First-principles data

PbSe2 in Pa-3 by HSE -> volume per atom 31.6 Å3/atom
coesite (silica), (100) biaxial strain, ε∥ = +2.4%, ε⊥ = 0 by GGA-PBEsol (remark: without LO-TO splitting) -> highest optical phonon frequency at Γ 1137 cm⁻¹ [experiment: unstrained SiO2 (P42/mnm): highest zone-centre phonon = 966.2 cm⁻¹ (Raman)]